Within HSE06, Cd substituting for Cu (site 2 of 2) in KCu2NbSe4 (space group Pm) (1 of 8 replaced) is found to have an a of 5.857 angstrom, a lattice parameter b of 7.888 angstrom, a cell parameter along the c axis of 10.15 angstrom, an avg. dopant–NN distance (4 neighbors) of 2.655 angstrom and a volumetric strain based on volume per atom of 3.230 %. Br substituting for Se (next to 2 Ge and 1 Sn) in a sheet of ordered Sn0.5Ge0.5Se (1 of 16 replaced) was studied in LDA (remark: doubtful: it includes the strain energy of another functional's geometry), where its substitution energy E_sub equals 0.2 eV. Within PBEsol, a (11-20) slab of Na2Li2CaBi2 (space group R-3m) (12.3 Å slab) is found to have an electron affinity of 3.3 eV. Rh substituting for Al in A15 triniobium aluminide (1 of 8 replaced) was studied in PBEsol, where its substitution energy E_sub equals -0.7 eV. The (110) surface of Mn4Co3Ni (space group P4/mmm) (6.0 Å film) was studied in r2SCAN+rVV10, where its magnetic moment per atom equals 2.6 μB per atom. A (010) slab of BeCd2SeTe2 (space group Imm2) (6.4 Å slab) was studied in PBEsol, where its ionization potential equals 4.9 eV. Li substituting for Pd (site 1 of 2) in D022 NbPd3 (3.7% Li substitution) was studied in HSE12s, where its DOS within ~0.4 eV of EF equals 0.383 states/eV per atom. The (010) surface of RbK2Cl3 (space group Immm) (12.7 Å film) was studied in PBE0@PBE, where its ionization potential equals 7.5 eV. VSnGe (space group P3_212) was studied in r2SCAN+rVV10, where its DOS within ~0.4 eV of EF equals 0.453 states/eV per atom, its spin polarization around the Fermi energy equals 5.18 %, its maximum local spin moment equals 1.098 Bohr magnetons and its mixing enthalpy with respect to P6222 VGe2 and P6222 VSn2 equals 54.82 meV atom⁻¹. Bi substituting for Sn in SnSb2Te4 (space group R-3m) (1 in 4) was studied in HSE06, where its theoretical largest Eg near the Fermi energy equals 0.357 eV and its theoretical E_gap (HOMO-LUMO) equals 0.000 eV. Within PBEsol, a (001) slab of Sr4Au2N (space group I4/mmm) (15.7 Å slab) is found to have a WF of 2.6 eV. quadruple perovskite CaCu3Mn4O12 was studied in N12, where its theoretical E_gap (HOMO-LUMO) equals 0.000 eV. Within r2SCAN+rVV10, MoO3-II (space group P21/m) is found to have an a of 3.905 angstrom, a lattice parameter b of 3.677 angstrom and a cell parameter along the c axis of 7.075 angstrom. In the lab, it shows a = 3.954, b = 3.687, c = 7.095 Å (on the paper's own axes). The (100) surface of Ti2WB2 (space group P4/mbm) (9.0 Å film) was studied in PBEsol, where its surface energy γ equals 3.7 J/m2. Within PBEsol, Ba4CaMg3Ge4 (space group Pm) is found to have a ΔHf of -0.6 eV/atom. Mg substituting for Ga (next to 3 As and 1 P) in Ga2AlPAs2 (space group C2) (1 of 12 replaced) was studied in r2SCAN+SOC (remark: doubtful: it includes the strain energy of another functional's geometry), where its substitution energy E_sub equals 0.6 eV. Cl substituting for B in IrB (space group P-6m2) (1 in 18) was studied in PBEsol, where its substitution energy E_sub equals 4.0 eV. Within r2SCAN, Se substituting for Te (next to 3 Cu and 1 Sn) in Cu2SnTe3 (space group Cm) (1 in 15) is found to have a DOS within ~0.4 eV of EF of 0.172 states/eV per atom. A (001) slab of Ti4In2C (space group I4_1/amd) (12.7 Å slab) was studied in BLYP, where its WF equals 3.7 eV. Within HSE06, a neutral missing Hg atom in Ba2HgPSb (space group P-1) (30-atom supercell, referenced to the pure elements) (remark: doubtful: it includes the strain energy of another functional's geometry) is found to have an energy of formation of 1.4 eV. Within HSE03, Pb substituting for Mg in Ba2SrMg (space group P4/mmm) (1 of 8 replaced) is found to have a DOS within ~0.4 eV of EF of 1.085 states/eV per atom. BeZnTeS (space group Cm) was studied in PBEsol+D3 (remark: doubtful: it includes the strain energy of another functional's geometry), where its ΔHf equals -0.6 eV/atom. A neutral Fe-on-Al antisite in FeAlSi (space group I4mm) (27-atom cell, from the pure elements) was studied in r2SCAN, where its energy of formation equals 0.5 eV. ZrMoHfTaC2N2 (space group C2/m) was studied in r2SCAN (remark: doubtful: the cell and its end members may not have kept one structure), where its mixing enthalpy with respect to C2/m Zr2HfTaC2N2 and C2/m Mo2HfTaC2N2 equals -43.36 meV atom⁻¹.